Calculated properties

r2SCAN+rVV10 run on tetragonal copper beryllium gallium telluride CuBe2GaTe4 [#121] finished: volume = 24.6 A^3/atom
r2SCAN+rVV10 run on monoclinic Tl4OIBr [#11] finished: volume = 31.3 A^3/atom
r²SCAN run on monoclinic strontium molybdenum nitride Sr3MoN4 [#15] finished: volume = 18.8 A^3/atom [experiment: volume 18.70 Å³/atom (293 K, diffraction)]
r2SCAN+U+rVV10 run on orthorhombic thallium vanadium bromide Tl2VBr4 [#55] finished: volume = 30.2 A^3/atom
r²SCAN run on rhombohedral lithium tin sulfide LiSnS2 [#166] finished: volume = 19.4 A^3/atom
r2SCAN+rVV10 run on monoclinic thallium cerium nickel selenide TlCeNiSe3 [#11] finished: volume = 27.8 A^3/atom
r2SCAN+rVV10 run on C6H2Cl4InN2S4 [Cmcm] finished: volume = 16.8 A^3/atom [experiment: volume 17.37 Å³/atom (298 K, diffraction)]
r²SCAN run on Ca2Pd6P [R-3m] finished: volume = 17.3 A^3/atom
r2SCAN+rVV10 run on monoclinic C16H20O [#4] finished: volume = 8.5 A^3/atom
r²SCAN run on K3Cd16 [P4/nnc] finished: volume = 25.6 A^3/atom
r²SCAN run on rhombohedral zinc indium oxide Zn3In2O6 [#160] finished: volume = 12.7 A^3/atom
r2SCAN+rVV10 run on TlScP2Se7 [C2] finished: volume = 28.3 A^3/atom
r²SCAN run on K3Nb3Si2O13 [P-62c] finished: volume = 13.4 A^3/atom [experiment: volume 13.44 Å³/atom (293 K, diffraction)]
r²SCAN run on Hf4RhPd3 [Pm] finished: volume = 18.3 A^3/atom
r2SCAN+rVV10 run on tetragonal lithium lanthanum chloride LiLaCl4 [#88] finished: volume = 24.4 A^3/atom
r2SCAN+U+rVV10 run on monoclinic rubidium copper cadmium chloride Rb3CuCd2Cl9 [#12] finished: volume = 26.2 A^3/atom
r²SCAN run on tetragonal Cu-Ir-Ga compound Cu2IrGa [#123] finished: volume = 12.8 A^3/atom
r²SCAN run on hexagonal Hf-Zr-In compound HfZr5In3 [#193] finished: volume = 22.2 A^3/atom
r²SCAN run on rhombohedral Y-Co-Ga compound Y2Co14Ga3 [#160] finished: volume = 13.1 A^3/atom
r²SCAN run on V2W3Mo4 [P-3m1] finished: volume = 15.2 A^3/atom
r2SCAN+rVV10 run on C22H36F8I2N2O2 [P-1] finished: volume = 9.5 A^3/atom
r²SCAN run on Sr2Ni2Cu15 [R-3m] finished: volume = 13.9 A^3/atom
r²SCAN run on TaNb12Rh3 [Pmmm] finished: volume = 17.4 A^3/atom
r²SCAN run on Heusler MnRu2Ge finished: volume = 13.3 A^3/atom
r2SCAN+rVV10 run on rhombohedral rubidium lithium uranium selenide Rb3LiU3Se8 [#166] finished: volume = 32.0 A^3/atom
r²SCAN run on tetragonal Ag-Au-Zn compound Ag4AuZn5 [#123] finished: volume = 15.5 A^3/atom
r²SCAN run on tetragonal Ti-Ir compound Ti5Ir3 [#123] finished: volume = 15.2 A^3/atom
r²SCAN run on tetragonal zirconium ruthenium platinum silicide Zr2RuPt3Si4 [#115] finished: volume = 16.0 A^3/atom
r²SCAN run on orthorhombic V-Mo compound V5Mo [#65] finished: volume = 13.7 A^3/atom
r2SCAN+rVV10 run on monoclinic sodium beryllium indium bromide NaBeInBr4 [#11] finished: volume = 27.8 A^3/atom
r²SCAN run on orthorhombic Mn-Pt-In compound Mn2Pt5In [#55] finished: volume = 15.6 A^3/atom
r²SCAN run on monoclinic lithium silver fluoride LiAgF4 [#15] finished: volume = 12.0 A^3/atom